Computed values

Within MACE-MPA-0 (machine-learned potential), stishovite (silica) (No. 136) (+1.2% uniaxial strain along [110]) is found to have a V/N of 8.2 Å^3/atom. Measurements on unstrained SiO2 (P42/mnm) find a volume of 7.75 Å³/atom (diffraction).